Calculated properties

DFT-HSE06 run on eringaite (calcium scandium silicate) finished: calculated minimum direct energy gap = 6.03 eV, mass density = 3.51 g/cm³, E_compound − E_competing phases = -26 meV atom⁻¹
DFT-HSE06 run on Cs4O4STe [No. 26] finished: calculated minimum direct energy gap = 3.18 eV, mass density = 4.10 g/cm³, E_compound − E_competing phases = 12 meV atom⁻¹
DFT-HSE06 run on SnSi9 [P-1] finished: calculated minimum direct energy gap = 1.17 eV, calculated electronic band gap E_g with SOC included = 1.03 eV
DFT-HSE06 run on BeCdS2 [No. 33] finished: calculated minimum direct energy gap = 3.60 eV, calculated electronic band gap E_g with SOC included = 3.59 eV, mass density = 4.04 g/cm³, E_compound − E_competing phases = 39 meV atom⁻¹
DFT-HSE06 run on Ge6SiSn [No. 160] finished: calculated minimum direct energy gap = 0.29 eV, calculated electronic band gap E_g with SOC included = 0.18 eV
DFT-HSE06 run on AsIn3Se6 [No. 2] finished: calculated minimum direct energy gap = 1.95 eV
DFT-HSE06 run on Be2SeS [Pna21] finished: calculated minimum direct energy gap = 4.52 eV, mass density = 3.43 g/cm³, E_compound − E_competing phases = 16 meV atom⁻¹
DFT-HSE06 run on Ba7Bi3NaTe3 [No. 146] finished: calculated minimum direct energy gap = 1.51 eV, calculated electronic band gap E_g with SOC included = 1.03 eV
DFT-HSE06 run on InO3Sc [No. 73] finished: calculated minimum direct energy gap = 4.23 eV, calculated electronic band gap E_g with SOC included = 4.17 eV
DFT-HSE06 run on Mg4SeTe3 [No. 121] finished: calculated minimum direct energy gap = 3.14 eV, calculated electronic band gap E_g with SOC included = 2.89 eV
DFT-HSE06 run on Al2Ru3Si3 [No. 118] finished: calculated minimum direct energy gap = 0.86 eV, calculated electronic band gap E_g with SOC included = 0.85 eV
HSE06+D3 run on CaCd2ClHHg2O5 [No. 12] finished: calculated minimum direct energy gap = 3.27 eV, calculated electronic band gap E_g with SOC included = 3.29 eV, mass density = 6.73 g/cm³, E_compound − E_competing phases = 9 meV atom⁻¹
DFT-HSE06 run on Sr3TeS2 [C2/m] finished: calculated minimum direct energy gap = 2.68 eV, calculated electronic band gap E_g with SOC included = 2.38 eV
DFT-HSE06 run on As3RbZn4 [No. 123] finished: calculated minimum direct energy gap = 0.72 eV, calculated electronic band gap E_g with SOC included = 0.61 eV [experimental value: band gap = 0.58 eV (polycrystal, Arrhenius fit of intrinsic resistivity above 595 K)]
DFT-HSE06 run on Li2HgGeO4 [Pmn21] finished: calculated minimum direct energy gap = 3.31 eV
DFT-HSE06 run on N2ScY [No. 166] finished: calculated minimum direct energy gap = 1.70 eV, calculated electronic band gap E_g with SOC included = 0.93 eV, mass density = 5.21 g/cm³, E_compound − E_competing phases = 58 meV atom⁻¹
r²SCAN+U+rVV10 run on BaCu3O4 [No. 65] finished: calculated minimum direct energy gap = 1.47 eV
DFT-HSE06 run on B8N8O6Ti3 [No. 147] finished: calculated minimum direct energy gap = 1.01 eV
DFT-HSE06 run on molybdenum(VI) sulfide (MoS3) [No. 40] finished: calculated minimum direct energy gap = 1.47 eV, calculated electronic band gap E_g with SOC included = 1.43 eV
DFT-HSE06 run on Mg2O6TaY [No. 7] finished: calculated minimum direct energy gap = 6.00 eV
DFT-HSE06 run on Li2O3Th [No. 65] finished: calculated minimum direct energy gap = 4.99 eV, calculated electronic band gap E_g with SOC included = 4.76 eV
DFT-HSE06 run on Dy2Mo3O12 [P-421m] (remark: 4f levels left out) finished: calculated minimum direct energy gap = 5.04 eV
DFT-HSE06 run on Ba2Cl2KP [No. 164] finished: calculated minimum direct energy gap = 2.11 eV, calculated electronic band gap E_g with SOC included = 2.10 eV
DFT-HSE06 run on La2MgO6Si [No. 148] finished: calculated minimum direct energy gap = 5.61 eV